EuNi5As3 (Cmcm): calculated and measured properties

Net moment
- measured: 0.81 μB (saturation moment per atom, orthorhombic LaCo5P3-type, in a saturating field, isothermal magnetisation)
- measured: 0.82 μB (saturation moment per atom, orthorhombic LaCo5P3-type, in a saturating field, isothermal magnetisation)
- calculated, r2SCAN: 0 μB/atom
- calculated, PBE+U: 0.782 μB/atom